| compound | space group | system | measured | functional | result |
|---|---|---|---|---|---|
| IrBa | P63/mmc, no. 194 | - | - | HSE06 hybrid DFT | theoretical band gap 0.00 eV |
| SnPb3O6 | R-3, no. 148 | +2% uniaxial strain along [11-20] | - | r2SCAN meta-GGA | lowest optical phonon at the zone centre (negative if imaginary) 58.71 cm⁻¹; mean electronic relative permittivity 6.521; long-wavelength refractive index (mean over directions) 2.554 |
| Ba2BiSbO6 | C2/m | - | volume 15.54 Å³/atom (diffraction) | MACE-MPA-0 (machine-learned potential) | volume 16.3 Å³ per atom |
| 3R-molybdenum(IV) telluride | - | at 3 GPa | MoTe2 (2H) at ambient pressure: band gap 1.0 eV (bulk, approximate value) | HSE06 hybrid DFT | theoretical band gap 1.00 eV |
| Ru2TiGe | P4/mmm, no. 123 | - | - | DFT-LDA | energy of formation -0.66 eV per atom |
| TiMgN2 | Pmmn, no. 59 | - | - | PET-OMAD-S (machine-learned potential) | volume 11.8 Å³ per atom |
| Cu3Ir2Pt | P-6m2, no. 187 | - | - | r2SCAN-L | density of states within about 0.2 eV of the Fermi level 1.115 states/eV per atom |
| Sn2CaSrTeS3 | Pm, no. 6 | - | - | MS-B86bl | theoretical band gap 1.22 eV |
| NaHClF | Pmn21, no. 31 | - | - | r2SCAN+D3(BJ)-ATM | volume 15.6 Å³ per atom |
| Al5Ta3 | Fmm2, no. 42 | - | - | MACE-MPA-0 (machine-learned potential) | bulk modulus 149 GPa |
| AgZrPd2 | P4/mmm | - | - | r2SCAN meta-GGA | density of states within about 0.2 eV of the Fermi level 0.329 states/eV per atom; mean Fermi velocity 6.048 10⁵ m/s |
| Zn2Si2AsP3 | C2, no. 5 | - | - | HSE06 hybrid DFT | theoretical band gap 1.90 eV |
| Bi2Sr2O2Te3 | C2/m, no. 12 | - | - | r2SCAN meta-GGA | lattice constant a 14.43 Å; lattice constant b 4.298 Å; lattice constant c 9.746 Å; density 6.496 g/cm³; mean distance to the nearest neighbour 2.530 Å; β of the conventional cell 121.5 ° |
| tungsten monocarbide | Cmcm, no. 63 | - | WC (P-6m2): band gap 0 eV (a metal, no gap) | HSE06 hybrid DFT | theoretical band gap 0.00 eV |
| In4PAs2Sb | P-4m2, no. 115 | - | - | DFT-LDA | elastic constant C44 35.50 GPa; Poisson's ratio (Hill average) 0.304; Vickers hardness (empirical estimate) 4.061 GPa; longitudinal speed of sound in a polycrystal 4.109 km/s; transverse speed of sound in a polycrystal 2.180 km/s; elastic Debye temperature 239.0 K |
| TiMn2Ga | Fm-3m | +2.4% biaxial strain in the (001) plane | - | DFT-LDA | volume 12.5 Å³ per atom |